## SiPSe3 (#14)
HSE06@PBE results
calculated smallest direct gap: 2.127 eV

## 2H-GaP, +1% uniaxial strain along [1-100]
GW (G0W0 from PBE) results
calculated smallest direct gap: 2.045 eV
experimental value: GaP (P63mc): band gap 2.19 eV (nanostructure, film, 10 K, photoluminescence excitation)

## W3MoO12 (#38)
LAK results
calculated smallest direct gap: 0.875 eV

## BaSiO3 (#38)
HSE06@PBE results
calculated smallest direct gap: 5.287 eV

## LaAuO2 (R-3m), at 10 GPa
PBE results
calculated smallest direct gap: 2.420 eV

## cubic Li3Bi, -2.25% uniaxial strain along [111], other dimensions held
PBEsol results
calculated smallest direct gap: 1.119 eV

## α-quartz SiO2 (P3121)
vdW-DF-cx results
calculated smallest direct gap: 6.043 eV
experimental value: SiO2 (P42/mnm): optical gap 8.75 eV (single crystal, 290 K, optical absorption threshold)

## rock-salt PbTe (#225)
GW (G0W0 from PBE) results
calculated smallest direct gap: 1.156 eV
experimental value: smallest direct gap 0.32 eV (rocksalt, 300 K)

## InBN2 (P3m1)
HSE06@PBE results
calculated smallest direct gap: 1.282 eV

## SiSe2 (#164)
GW (G0W0 from PBE) results
calculated smallest direct gap: 1.783 eV

## Cd3ZnSe4 (#6), at 8 GPa
HSE06@PBE results
calculated smallest direct gap: 1.864 eV

## Pb2ZrTiO6 (#38)
HSE06 results
remark: doubtful: the step to a band edge, which was taken from another method's bands, may not hold here
calculated smallest direct gap: 3.657 eV

## Ga4N3P (#44)
rSCAN results
calculated smallest direct gap: 0.601 eV

## InSe, 2D sheet
LDA results
calculated smallest direct gap: 1.362 eV

## Al2Se3 (#146)
PBE0@PBE results
calculated smallest direct gap: 2.745 eV
experimental value: Al2Se3 (wurtzite, P63mc): band gap 3.1 eV (298 K)

## WMoS2Se2 (#164), -1% uniaxial strain along [1-100]
r2SCAN results
calculated smallest direct gap: 1.422 eV
experimental value: WMoS2Se2 (alloy, P63/mmc): optical gap 1.74 eV (nanostructure, UV-Vis absorbance)